Simulation summary

compound & symmetry & case & functional & remark & result & experimental value \\
\hline
ScZnAlO4 & R3m & - & hybrid DFT (HSE06) & - & computed lowest direct bandgap 4.239 eV & - \\
Li4NCl & R-3m & - & DFT-PBEsol & - & cell volume per atom 12 Å^3/atom & - \\
Mg3Zn4O7 & R3m & R3m order with 29% unlike pairs & DFT-PBEsol & - & electron band mass 0.20 mₑ & - \\
KPbCl3 & Pm-3m & - & DFT-PBEsol & - & directionally averaged hole effective mass (harmonic mean) 0.163 mₑ; Voigt–Reuss–Hill shear modulus 8.76 GPa; Young's modulus (Voigt–Reuss–Hill average) 23.56 GPa; elastic modulus C11 60.87 GPa; elastic modulus C12 7.44 GPa & - \\
Cr2Te3 & R-3 & - & PET-OMat-S (machine-learned potential) & without LO-TO splitting & highest-frequency Γ mode without LO–TO splitting 221 cm-1 & - \\
rhombohedral Sb & R-3m & -0.75% uniaxial strain along [0001] & DFT-PBE & - & lowest optical-branch frequency at the BZ center (negative for an imaginary mode) 101.4 cm-1 & - \\
CdHgZn2Se4 & P3m1 & P3m1 order with 40% unlike pairs & RPBE+D3 & doubtful: it includes the strain energy of another functional's geometry & E_rel (reference: P3m1 ordering, 20% unlike pairs) 0.361 meV per atom & - \\
AuO2 & Fm-3m & - & DFT (r2SCAN) & doubtful: it includes the strain energy of another functional's geometry & ΔHf 0.5 eV per atom & - \\
PF5 & P6_3/mmc & on the lattice of AsF5 & HSE06@PBE & - & computed lowest direct bandgap 9.977 eV & - \\
BaSnZr2O6 & Pmm2 & -3.6% biaxial strain in the (010) plane & DFT (LDA) & - & cell volume per atom 13 Å^3/atom & - \\
YScIn2N4 & Fmmm & +3% uniaxial strain along [010], other dimensions held & vdW-DF & - & directionally averaged hole effective mass (harmonic mean) 0.515 mₑ; ΔE vs. the undeformed cell 7.753 meV per atom; σ_uniaxial (tensile > 0) 5.733 GPa & - \\
HfO2 & P4_2/nmc & -3.6% biaxial strain in the (001) plane & GW (G0W0@PBE) & - & computed lowest direct bandgap 6.143 eV & unstrained HfO2 (monoclinic, P21/c): smallest direct gap = 5.61 eV (powder, 300 K, diffuse reflectance) \\
rutile TiO2 & P42/mnm & -0.75% biaxial strain in the (001) plane & GFN1-xTB (tight binding) & - & cell volume per atom 9 Å^3/atom & unstrained TiO2 (P42/mnm): volume = 10.39 Å³/atom (300 K, diffraction) \\
BaSrTi2O6 & Pm & -1.6% biaxial strain in the (100) plane & DFT-PBEsol & - & maximum first-shell Ti–neighbour separation r_max 2.205 Å; strain perpendicular to the (100) plane 2.265 % & - \\
In3Ga2AlAs6 & C222 & - & PET-OMAD-S (machine-learned potential) & - & ΔHf -0.3 eV per atom & - \\
CdSn3O4 & - & isolated sheet, +2% uniaxial strain in its plane, at right angles to a shortest lattice vector, other dimensions held & DFT-PBEsol & doubtful & directionally averaged hole effective mass (harmonic mean) 3.522 mₑ & - \\
Ga2SeS & P-6m2 & - & SevenNet-l3i5+D3(BJ) (machine-learned potential) & - & cell volume per atom 23 Å^3/atom & - \\
ZrBeSi & P6_3/mmc & -3% biaxial strain in the (11-20) plane & DFT (LDA) & - & ΔE vs. the undeformed cell 29.48 meV per atom; direction-averaged in-plane stress σip (positive for tension) -11.96 GPa & - \\
CoNiGeSi & P2_1 & -2% biaxial strain in the (001) plane & PET-OMat-S (machine-learned potential) & - & cell volume per atom 12 Å^3/atom & - \\
Ir4SiGe3 & R3 & - & DFT-PBEsol & doubtful & N(E) within ~0.2 eV of EF 0.121 states/eV per atom & - \\
FeCo2Ni & C2/m & +1.5% uniaxial strain along [010] & PET-OMat-S (machine-learned potential) & - & ΔE vs. the undeformed cell 1.454 meV per atom; σ_uniaxial (tensile > 0) 2.697 GPa & - \\
Ce2O2Te & I4/mmm & - & DFT-PBE & - & cell volume per atom 21 Å^3/atom & volume = 21.57 Å³/atom (diffraction) \\
Ge2N2O & Cmc21 & - & MACE-MPA-0 (machine-learned potential) & - & cell volume per atom 14 Å^3/atom & volume = 13.68 Å³/atom (diffraction) \\
HfSi4C3Ge2 & R3m & - & DFT (LDA) & - & N(E) within ~0.2 eV of EF 0.282 states/eV per atom & - \\